Computed values

According to DFT-r2SCAN, Ga3 In1 O8 Sr2 (R-3m) has a formation energy per atom of -2.21 eV per atom. According to DFT-r2SCAN, Pb2 S3 Sn1 (Imm2) has a formation energy per atom of -0.60 eV per atom. At the DFT-r2SCAN level, F6 Na1 Re1 (Fm-3m) shows a formation energy per atom of -2.56 eV per atom. According to DFT-r2SCAN, Hf1 O8 Sn2 V1 (Immm) has a formation energy per atom of -2.49 eV per atom. According to TM, B1 F6 K2 (Cm) (remark: doubtful: it includes the strain energy of another functional's geometry) has a formation energy per atom of -2.58 eV per atom. According to DFT-r2SCAN, LaInO3 (P63/mmc) has a formation energy per atom of -2.77 eV per atom. According to DFT-r2SCAN, Rh6 Sc5 Zr1 (Cmmm) has a formation energy per atom of -1.05 eV per atom. At the OFR2 level, O5 Sc6 (C2/m) shows a formation energy per atom of -2.75 eV per atom. At the SevenNet-0 (machine-learned potential) level, Ge1 Sb1 Te3 (P21/m) (remark: doubtful: it includes the strain energy of another functional's geometry) shows a formation energy per atom of -0.13 eV per atom. According to rSCAN, antifluorite dimagnesium silicide (remark: doubtful: it includes the strain energy of another functional's geometry) has a formation energy per atom of -0.22 eV per atom. Experiment gives Mg2Si (Fm-3m) a formation enthalpy of -67 kJ/mol, or -0.23 eV/atom. According to PET-MAD-S 1.6+D3(BJ) (machine-learned potential), a two-dimensional crystal of Ba1 F12 V2 (P1) (1 layer) has a formation energy per atom of -3.25 eV per atom. At the DFT-HSE06 level, Al8 Ca3 Cu2 Pt2 Sr1 (Cm) shows a formation energy per atom of -0.62 eV per atom.